According to PBE+D3(BJ), tungsten titanium rhenium sulfide (W2TiReS8) (P3m1) (ε = +2% along [11-20], all other strain components zero) has a magnetic moment per atom of 0.03 μB/atom.

According to GGA-PBEsol, GaB2N2P (P3m1) (external pressure of 16 GPa) has a (V − V0)/V0 of -6.511 %.

According to GGA-PBE, calcium strontium hafnium oxide (CaSrHf2O6) (Pmm2) has a wavenumber of the lowest-lying optical phonon at the Brillouin zone centre (negative if imaginary) of 67.09 1/cm.

At the SevenNet-0 (machine-learned potential) level, orthorhombic perovskite BaTiO3 (uniaxially strained by +1% along [010]) shows an energy relative to the unstrained structure of 0.556 meV atom⁻¹ and a uniaxial normal stress (compression negative) of 1.288 GPa.

According to MACE-MPA-0 (machine-learned potential), Ru2FeSi (Fm-3m) has a formation energy per atom of -0.36 eV atom⁻¹.

At the vdW-DF-cx level, lead indium tantalum oxide (Pb2InTaO6) (P4/mmm) shows a calculated Eg (direct) of 2.316 eV.

At the PBEsol+SOC level, rock salt InP (Fm-3m) shows a density of electronic states g(E) within roughly 0.2 eV on either side of the Fermi level of 0.558 states/eV per atom.

According to GGA-PBEsol, indium cobalt bismuth sulfide (InCo3BiS2) (R-3m) ((0001) plane strained biaxially by -1.5%) has a strain perpendicular to the (0001) plane of 0.899 %.

At the r²SCAN level, ScAlB2N4 (P3m1) shows a hole effective mass (harmonic mean over directions) of 0.812 m0.

According to HSE, SnF2Br2 (Cmmm) (+2.4% biaxial strain in the (010) plane, other dimensions held) has a calculated Eg (direct) of 2.710 eV.

According to GFN1-xTB (tight binding), W4S7Se (P3m1) ((0001) plane strained biaxially by -1%) has a CBM effective mass of 1.01 m0.

According to PET-OMAD-S (machine-learned potential), hafnium molybdenum nitride (HfMoN2) (P-6m2) ((0001) plane strained biaxially by -3%) has a wavenumber of the lowest-lying optical phonon at the Brillouin zone centre (negative if imaginary) of 79.85 1/cm.

At the GGA-PBE level, sinoite (Si2N2O) (uniaxially strained by -1% along [100]) shows a cell parameter a of 8.876 Å, a b of 5.565 Å, a cell parameter along the c axis of 4.902 Å, a mass per unit volume of 2.748 g/cc, an average nearest-neighbor distance ⟨dNN⟩ of 1.674 Å and a shortest bond length from O to its first coordination sphere of 1.635 Å. Experimentally, Si2N2O (Cmc21) has a = 8.872, b = 5.492, c = 4.849 Å (diffraction, on the paper's own axes). Experimentally, unstrained Si2N2O (sinoite, Cmc21) has a density of 2.84 g/cm³ (calculated from X-ray cell).

According to HSE03, Cs4MnNi3F12 (R-3m) has a maximum site-projected spin moment of 4.656 μ_B.

According to r²SCAN+rVV10, cadmium gallium tin oxide (Cd3Ga2SnO8) (Cm) ((001) plane strained biaxially by +2.4%) (remark: doubtful) has a hole effective mass (harmonic mean over directions) of 1.665 m0.

According to GFN1-xTB (tight binding), NbW3SSe7 (P3m1) (uniaxially strained by -1% along [1-100]) has a V/N of 18.2 A^3/atom.